Calculated properties

When In2AlGa2As4Bi in C2221 is calculated with r2SCAN meta-GGA, the volume is 26.8 Å^3/atom.
We ran HSE06 hybrid DFT on RbKMnF6 in F-43m and found that its volume is 16.9 Å^3/atom.
We ran PET-OMat-S (machine-learned potential) on Ca4Mg in P-421c and found that its volume is 39.3 Å^3/atom.
When Zn2SiF8 in C2/m is calculated with GGA-PBEsol, the volume is 10.9 Å^3/atom.
When Cs2KRbTe6 in Cm is calculated with HSE06 hybrid DFT, the volume is 44.1 Å^3/atom.
When Cs2BaCd2S4 in C2/m is calculated with optB88-vdW, the volume is 31.8 Å^3/atom.
When Li2Ga2SeS3 in C2 is calculated with HSE06 hybrid DFT, the volume is 20.8 Å^3/atom.
When MgLaAu2Zn2 in P-3m1 is calculated with MACE-MPA-0 (machine-learned potential), the volume is 21.0 Å^3/atom.
We ran r2SCAN meta-GGA on Sc2PAsO8 in Cmmm and found that its volume is 10.1 Å^3/atom.
When Ca6HfO8 in Fm-3m is calculated with GGA-PBEsol, the volume is 14.2 Å^3/atom.
We ran PET-MAD-S 1.6 (machine-learned potential) on Ti4WRu3 in P4/mmm and found that its volume is 14.9 Å^3/atom.
We ran PET-OMat-S+D3(BJ) (machine-learned potential) on Sr2Sc2Ag2Te3Se3 in Amm2 and found that its volume is 25.6 Å^3/atom.
When In6TeS3Se2 in Cm is calculated with r2SCAN+D3(BJ), the volume is 29.2 Å^3/atom.
We ran r2SCAN meta-GGA on MgCu2SiS3Se in Cm and found that its volume is 19.3 Å^3/atom.
When Ca5S4Se in C2/m is calculated with MACE-MPA-0+D3(BJ) (machine-learned potential), the volume is 23.1 Å^3/atom.
When Ta2Mo4B3C in Amm2 is calculated with GGA-PBEsol, the volume is 11.4 Å^3/atom.
We ran r2SCAN meta-GGA on Zn3S2Se in Cmc21 and found that its volume is 20.6 Å^3/atom.
When W4Mo4Cr in Fmmm is calculated with MACE-MPA-0 (machine-learned potential), the volume is 15.5 Å^3/atom.
When AlIn3Se10 in P1 is calculated with r2SCAN+D3(BJ), the volume is 27.2 Å^3/atom.
When BiGaO3 in Pmc21 is calculated with MACE-MPA-0+D3(BJ) (machine-learned potential), the volume is 13.2 Å^3/atom.
We ran HSE06 hybrid DFT on SnS in I4/m and found that its volume is 31.0 Å^3/atom. Measurements on SnS (Pnma) find a volume of 24.54 Å³/atom (diffraction).
We ran TPSS on Ti2Rh2AsP in P-4m2 and found that its volume is 16.3 Å^3/atom.
When IrGeP in Pmn21 is calculated with HISS, the volume is 15.5 Å^3/atom.
We ran GGA-PBEsol on NaMg2InSe4 in Ama2 and found that its volume is 28.1 Å^3/atom.